Simulation summary

| compound | space group | method | volume [Å³/atom] | observed |
|---|---|---|---|---|
| Cu-In-Sn compound CuIn2Sn2 | Fmm2 | vdW-DF | 27 | - |
| magnesium lanthanum titanium oxide (MgLa2TiO6) | P21/c | DFT (r2SCAN) | 12 | volume 12.10 Å³/atom (diffraction) |